Calculations on Li4H2O2BrCl in Pm with DFT (PBEsol) (remark: without LO-TO splitting) yield a top optical phonon of 3571 cm⁻¹.

Calculations on monoclinic Cd2Sn2As2BiSb in No. 5 with r2SCAN meta-GGA (remark: without LO-TO splitting) yield a top optical phonon of 202 cm⁻¹.

With SevenNet-0 (machine-learned potential), we obtain for orthorhombic Ti2NbCN2 in No. 38 (remark: without LO-TO splitting) a top optical phonon of 542 cm⁻¹.

Calculations on tetragonal VCa2O4 in No. 139 (in the Sr2VO4 lattice) with SevenNet-l3i5 (machine-learned potential) (remark: without LO-TO splitting) yield a top optical phonon of 558 cm⁻¹.

Calculations on rhombohedral Cu3Si2 in No. 166 (under +1.12% shear between [0001] and [1-100]) with PET-OMAD-S (machine-learned potential) (remark: without LO-TO splitting) yield a top optical phonon of 337 cm⁻¹.

With DFT (PBEsol), we obtain for tetragonal CuIrTi in No. 107 (remark: without LO-TO splitting) a top optical phonon of 264 cm⁻¹.

With PET-MAD-S 1.6+D3(BJ) (machine-learned potential), we obtain for trigonal PtHf2S5Se in No. 156 ([1-100] axis strained uniaxially by +1%) (remark: without LO-TO splitting) a top optical phonon of 337 cm⁻¹.

With PET-OMat-S (machine-learned potential), we obtain for Ti6In2P in P-62m (remark: without LO-TO splitting) a top optical phonon of 425 cm⁻¹.

With Stillinger-Weber (force field), we obtain for trigonal Zn3CdS3Te in No. 156 (remark: without LO-TO splitting) a top optical phonon of 441 cm⁻¹.

With DFT (PBEsol), we obtain for rhombohedral WCd2MgO6 in No. 146 (under +4.5% shear between [0001] and [11-20]) (remark: without LO-TO splitting) a top optical phonon of 801 cm⁻¹.

Calculations on trigonal AlRbSbH in No. 156 with r2SCAN meta-GGA (remark: without LO-TO splitting) yield a top optical phonon of 1637 cm⁻¹.

With HSE06 hybrid DFT, we obtain for tetragonal Hg2Au3 in No. 139 (remark: without LO-TO splitting) a top optical phonon of 116 cm⁻¹.

With DFT (PBEsol), we obtain for HfTi5Mo2Ga4 in C2/m (+0.8% biaxial strain in the (001) plane) (remark: without LO-TO splitting) a top optical phonon of 295 cm⁻¹.

In experiments on Cu3N (cubic anti-ReO3, Pm-3m), the highest zone-centre phonon is 629.1 cm⁻¹ (film, FTIR reflectivity and transmissivity). With DFT (PBEsol), we obtain for anti-ReO3 Cu3N (+3% strain along the [111] axis, no transverse cell relaxation) (remark: without LO-TO splitting) a top optical phonon of 649 cm⁻¹.

With DFT (PBEsol), we obtain for hexagonal Rh3ScB2 in No. 191 (remark: without LO-TO splitting) a top optical phonon of 655 cm⁻¹.

Calculations on Cd3Hg2S4Te in Imm2 (at 1 GPa) with r2SCAN meta-GGA (remark: without LO-TO splitting) yield a top optical phonon of 274 cm⁻¹.

Calculations on monoclinic Cd2GeO4 in No. 12 with r2SCAN meta-GGA (remark: doubtful: two programs disagree under PBEsol; without LO-TO splitting) yield a top optical phonon of 696 cm⁻¹.

With HSE06 hybrid DFT, we obtain for tetragonal SnPt2Ir in No. 123 (remark: without LO-TO splitting) a top optical phonon of 194 cm⁻¹.

With r2SCAN meta-GGA, we obtain for BaBS3 in P1 (remark: without LO-TO splitting) a top optical phonon of 949 cm⁻¹.

Calculations on trigonal Pb3S2Te in No. 164 with DFT (PBEsol) (remark: without LO-TO splitting) yield a top optical phonon of 219 cm⁻¹.

Calculations on ZrNi6Al in P4/mmm (at 4 GPa) with HSE06 hybrid DFT (remark: without LO-TO splitting) yield a top optical phonon of 337 cm⁻¹.

Calculations on orthorhombic Ni2Sc3Hf in No. 42 with HSE06 hybrid DFT (remark: without LO-TO splitting) yield a top optical phonon of 220 cm⁻¹.

With CAM-B3LYP+SOC, we obtain for Na2SnTeO6 in R-3 (remark: without LO-TO splitting) a top optical phonon of 865 cm⁻¹.

Calculations on tetragonal In5P4Sb in No. 82 with r2SCAN meta-GGA (remark: without LO-TO splitting) yield a top optical phonon of 332 cm⁻¹.